Computed values

- InB2P2Sb in P3m1: HISS Hill-averaged shear modulus G_H 74.55 GPa, aggregate Young's modulus Y (VRH) 181.0 GPa, C11 196.6 GPa, C12 51.03 GPa, C13 46.94 GPa, C33 275.9 GPa
- Cd4Zn3S6Se in R3m: vdW-DF2 volume per atom 25.8 Å3/atom
- MgZnO2 in P4/nmm, +3% uniaxial deformation along [100]: GGA-PBEsol lowest q = 0 optical phonon frequency ν_opt (minus sign if imaginary) 118.1 cm^-1, mean κ_lat (T = 300 K) 11.14 W m-1 K-1, lattice contribution to the thermal conductivity normal to the c axis at 300 K 12.01 W m-1 K-1, c-axis lattice thermal conductivity at 300 K 9.400 W m-1 K-1, κ_l,avg (300 K, no isotope scattering) 11.27 W m-1 K-1
- BaCaCdSe3 in Cmcm, constrained to the BaCaCdS3 lattice: r²SCAN lowest q = 0 optical phonon frequency ν_opt (minus sign if imaginary) 39.47 cm^-1, ⟨ε_∞⟩ 5.885, isotropically averaged refractive index n(λ → ∞) 2.426
- Co2Zn2Ge in P-3m1: rMS-RPBEl volume per atom 13.4 Å3/atom
- ScCoC2 in Amm2: RPA@r2SCAN formation enthalpy -0.32 eV/atom
- Sr2SiN2F2 in P-3m1: r²SCAN theoretical density 3.489 g/cm3, mean nearest-neighbour distance 2.105 Å, a-axis lattice constant 4.020 Å, lattice constant c 9.158 Å, mean distance d_avg of the 2 nearest atoms from the Si site 1.595 Å
- V5Pd in Cmmm, under 3 GPa pressure: r2SCAN+SOC density of electronic states g(E) within roughly 0.2 eV on either side of the Fermi level 0.841 states/eV per atom
- CuAl3P2Te2 in P-4m2: r²SCAN m_e* 0.41 m0
- Y2Se2Te in Immm: r²SCAN bulk modulus B_0 43 GPa
- InGa5Al2As8 in R3m: GGA-PBEsol volume per atom 23.4 Å3/atom
- GaAl2P3 in P3m1, -3.6% biaxial strain in the (0001) plane, other dimensions held: HSE06+BSE BSE refractive index at 589 nm 3.192
- NbB4 in P63/mmc: r²SCAN volume per atom 8.8 Å3/atom
- RbSrH2F in P4/mmm: WC orientationally averaged effective hole mass (harmonic average) 0.727 m0, Hill-averaged shear modulus G_H 16.85 GPa, aggregate Young's modulus Y (VRH) 42.10 GPa, C11 52.15 GPa, C12 4.39 GPa
- Nb3CoAl3Ga2 in P-62m: DFT-LDA magnetic moment 0.00 Bohr magnetons per atom
- Nb8Au in I4/mmm: r2SCAN+SOC density of electronic states g(E) within roughly 0.2 eV on either side of the Fermi level 0.836 states/eV per atom
- NiB in P63/mmc: GGA-PBEsol phonon resistivity ρ_ph perpendicular to c at T = 300 K 15.53 μΩ cm, phonon-limited resistivity along the c axis at 300 K 17.33 μΩ cm, λ 0.480, electron mean free path (EMFP) at 300 K 4.873 nm [observed: NiB (Cmcm): resistivity = 50 μΩ cm (298 K)]
- Ti3Ir2NiAl3 in P-62m: BEEF-vdW formation enthalpy -0.77 eV/atom
- MoN in P63/mmc, under uniaxial strain of +1% in the [0001] direction, other dimensions fixed: rev-vdW-DF2 density of electronic states g(E) within roughly 0.2 eV on either side of the Fermi level 0.391 states/eV per atom, energy relative to the unstrained structure 2.197 meV/atom, σ (uniaxial, tension positive) 7.404 GPa
- ScGeSbTe4 in R3m: DFT-LDA bulk modulus B_0 43 GPa
- Mg3Cd2 in C2/m: r²SCAN theoretical density 4.401 g/cm3, mean nearest-neighbour distance 2.857 Å, Cd–neighbour distance averaged over the 10 closest atoms 3.000 Å
- In2AlPSb2 in I-4m2: GGA-PBEsol bulk modulus B_0 53 GPa
- InAlB2N4 in Pm, constrained to the GaAlB2N4 lattice: GW (G0W0@r2SCAN) computed VBM–CBM gap 4.16 eV
- R-phase BiFeO3, (0001) biaxial strain, ε = -2%: HSE a-axis lattice constant 5.466 Å, lattice constant c 14.14 Å, theoretical density 8.521 g/cm3, mean nearest-neighbour distance 1.996 Å, longest O–X distance (X = first-shell neighbor) 2.485 Å, relative change in the (0001) interplanar spacing 1.127 % [observed: unstrained BiFeO3 (R3c): a = 5.582, c = 13.875 Å (ceramic, phase in multiphase sample milled 5 h and sintered at 850 °C, XRD Rietveld refinement); unstrained BiFeO3 (perovskite, R3c): density = 8.331 g/cm³ (from unit-cell volume)]
- RbNbF3 in Pm-3m, constrained to the RbVF3 lattice: HSE (remark: doubtful: the cells may be in different spin or electronic states, so their differences needn't come from the stated change) computed VBM–CBM gap 0.00 eV
- Nb3Ru6Mn2Fe in Immm: r²SCAN (remark: doubtful: the average over energy may be far from the value at the Fermi level itself, and can even change the other way) density of electronic states g(E) within roughly 0.4 eV on either side of the Fermi level 0.560 states/eV per atom
- TiAg in Pmma: r²SCAN density of electronic states g(E) within roughly 0.2 eV on either side of the Fermi level 0.742 states/eV per atom, ⟨v_F⟩ 3.901 10⁵ m/s, spin polarization near the Fermi level -2.82 %, maximum atom-resolved spin moment 1.149 μ_B
- NaO in P-6m2: SG4 volume per atom 12.9 Å3/atom [observed: NaO (P-62m): volume = 12.40 Å³/atom (diffraction)]
- Be2Hg2ZnS5 in I-4m2, -3.6% uniaxial strain along [110]: DD-PBE0 computed direct band gap 1.957 eV
- Cd2MgZn3S6 in P1: GGA-PBEsol m_e* 0.17 m0
- L12 Pt3Ag in Pm-3m, -1.6% uniaxial strain along [001]: DFT-LDA ⟨v_F⟩ 4.448 10⁵ m/s, energy relative to the unstrained structure 1.215 meV/atom, σ (uniaxial, tension positive) -1.709 GPa
- Fr2Na3I2Cl3 in Cm: PET-MAD-S 1.6 (machine-learned potential) Hill-averaged shear modulus G_H 5.33 GPa, aggregate Young's modulus Y (VRH) 14.29 GPa, highest phonon frequency at q = 0 for the cell used in the calculation 211.5 cm^-1, mixing energy relative to Fr2Na3I5 and Fr2Na3Cl5 in the C2/m structure 14.50 meV/atom, Poisson's ratio ν_H in the Hill approximation 0.340, longitudinal wave velocity of the polycrystalline aggregate 2.362 km/s